Simulation summary

| crystal | space group | system | functional | remark | result | expt. |
|---|---|---|---|---|---|---|
| NiNb | Pmma, no. 51 | - | PET-OMat-S (machine-learned potential) | without LO-TO splitting | highest-frequency Γ mode without LO–TO splitting 249 cm⁻¹ | - |
| CdMgSe2 | Pmmn | - | r2SCAN+rVV10 | - | density ρ 4.583 g/cc; mean nearest-neighbour distance 2.612 Å; cell parameter a 4.081 Å; unit cell dimension b 4.157 Å; lattice parameter c 12.59 Å; average distance from the Cd site to its 5 nearest neighbors 2.885 Å | - |
| Ga4BP5 | R3m, no. 160 | at 9 GPa | HSE06 | - | calculated E_g^dir 1.581 eV; hole effective mass m_h* harmonically averaged over directions 0.248 mₑ | - |
| GaNiW6 | Pm-3, no. 200 | +1.2% biaxial strain in the (110) plane | LAK | - | average DOS within approximately ±0.2 eV of the Fermi level 0.530 states/eV per atom | - |
| LiIn3P2Te2 | P-4m2 | - | PBEsol | - | calculated E_g^dir 0.709 eV | - |
| Ta2N | P-31m, no. 162 | +2.4% uniaxial strain along [1-100] | optPBE-vdW | - | average DOS within approximately ±0.2 eV of the Fermi level 0.374 states/eV per atom; strain energy per atom 7.819 meV atom⁻¹; axial stress under uniaxial loading (tensile positive) 7.876 GPa | - |
| C22H18N2O2S4 | P21/c | - | PET-OMAD-S+D3(BJ) (machine-learned potential) | doubtful: it relaxed to a cell whose proportions differ from the given one's by over 8% | mean atomic volume 10 Å^3/atom | volume = 11.51 Å³/atom (298 K, diffraction) |
| Zn3BeTeS3 | Ima2, no. 46 | - | r2SCAN0 | - | calculated energy band gap 2.9 eV | - |
| 3R-InCuO2 | - | - | LDA | without LO-TO splitting | highest-frequency Γ mode without LO–TO splitting 684 cm⁻¹ | highest zone-centre phonon = 678 cm⁻¹ (3-layer polytype, powder, Raman) |
| InSeO3F | P-1, no. 2 | - | PBEsol | - | calculated E_g^dir 3.243 eV | - |
| ordered Mg0.8Zn0.2Se | R3m, no. 160 | - | vdW-DF2 | - | calculated energy band gap 1.7 eV | - |
| Na2AlGaS4 | C2 | - | PBEsol | - | mean atomic volume 21 Å^3/atom | - |
| Sn2IrMg | Cmcm, no. 63 | -1.5% uniaxial strain along [001] | r2SCAN | - | average DOS within approximately ±0.2 eV of the Fermi level 0.269 states/eV per atom; strain energy per atom 1.796 meV atom⁻¹; axial stress under uniaxial loading (tensile positive) -1.920 GPa | - |
| WC | P6_3/mmc, no. 194 | - | MACE-MPA-0 (machine-learned potential) | - | mean atomic volume 10 Å^3/atom | WC (P-6m2): volume = 10.38 Å³/atom (300 K, diffraction) |
| SnSc3 | Pm-3m, no. 221 | - | LDA | - | C44 48.91 GPa; Poisson's ratio ν_H in the Hill approximation 0.285; longitudinal wave speed c_L in a polycrystal 5.029 km s⁻¹; polycrystalline shear wave velocity 2.758 km s⁻¹; Debye temperature from elastic wave velocities 331.4 K | - |
| Sc2MnGa | P4/mmm | - | MACE-MPA-0 (machine-learned potential) | - | lowest Γ-point phonon frequency excluding acoustic modes (imaginary reported as negative) 123.1 cm⁻¹ | - |
| C6H4Br2S | P2_1/c, no. 14 | at 1 GPa | HSE06+D3 | - | cell parameter a 9.522 Å; unit cell dimension b 7.092 Å; lattice parameter c 11.23 Å; density ρ 2.502 g/cc; mean nearest-neighbour distance 1.292 Å; minimum first-shell distance around C 1.078 Å | C6H4Br2S (P21/c): a = 9.684, b = 7.238, c = 11.484 Å (single crystal, 173 K, single-crystal X-ray diffraction, on the paper's own axes) |
| Pb3Be3S2Se4 | Cm | -0.75% uniaxial strain along [010] | r2SCAN | - | strong-absorption onset (α = 10 μm⁻¹) 2.433 eV; spectral reflectance at 589 nm 28.69 %; real refractive index (589 nm) 3.261; k at 589 nm 0.368; real refractive index (193 nm) 1.811; k at 193 nm 1.933 | - |
| RbCl3 | R-3m | - | PET-OMAD-S (machine-learned potential) | - | formation energy per atom -1.1 eV atom⁻¹ | - |
| CoAuCu4 | Pmmm | - | PET-OMat-S (machine-learned potential) | - | bulk elastic modulus 146 GPa | - |
| Co5Ru4 | I4/mmm, no. 139 | - | r2SCAN+rVV10 | - | calculated energy band gap 0.0 eV | - |
| KHS | Pmm2 | - | rSCAN | - | CBM effective mass 0.48 mₑ | - |
| TaSrO3 | I4/mcm, no. 140 | +1.5% uniaxial strain along [110] | r2SCAN | - | calculated energy band gap 0.0 eV | - |
| Ti2WV3C6 | C2/m, no. 12 | on the lattice of Nb3WTi2C6 | r2SCAN | - | mean nearest-neighbour distance 2.177 Å; average distance from the V site to its 6 nearest neighbors 2.188 Å | - |
| Pd6FeMg | P4/mmm, no. 123 | -2% biaxial strain in the (001) plane | PBEsol+SOC | - | average DOS within approximately ±0.2 eV of the Fermi level 0.891 states/eV per atom; maximum local spin moment 3.154 Bohr magnetons; magnitude of the largest atomic orbital magnetic moment 0.058 Bohr magnetons | - |
| NiPt6Ru | P4/mmm, no. 123 | - | SOGGA | - | mean atomic volume 14 Å^3/atom | - |
| IrAgCuBr6 | R3, no. 146 | -2.4% biaxial strain in the (0001) plane | r2SCAN+D3(BJ) | - | strain component in the direction normal to (0001) 2.296 % | - |
| CaO2 | I4/mmm, no. 139 | at 12 GPa | r2SCAN | - | mean atomic volume 11 Å^3/atom | - |
| C13H10N4Te5 | C2, no. 5 | +1.5% biaxial strain in the (010) plane, other dimensions held | r2SCAN+D3(BJ) | doubtful | CBM effective mass 5.65 mₑ | - |
| Ni3Ta | Pm-3m, no. 221 | - | PET-OMat-S (machine-learned potential) | - | polycrystalline shear modulus in the Voigt-Reuss-Hill approximation 56.02 GPa; polycrystalline Young's modulus (Hill) 154.6 GPa; C11 271.8 GPa; C12 185.6 GPa; C44 66.77 GPa; Poisson's ratio ν_H in the Hill approximation 0.380 | - |
| Au6PdTi | C2/m, no. 12 | +2% uniaxial strain along [100], other dimensions held | PBEsol | - | average DOS within approximately ±0.2 eV of the Fermi level 0.614 states/eV per atom; strain energy per atom 4.462 meV atom⁻¹; axial stress under uniaxial loading (tensile positive) 4.276 GPa | - |
| Mg7CdS6Se2 | P3m1, no. 156 | +1% biaxial strain in the (0001) plane | HSE06 | - | strain component in the direction normal to (0001) -0.777 % | - |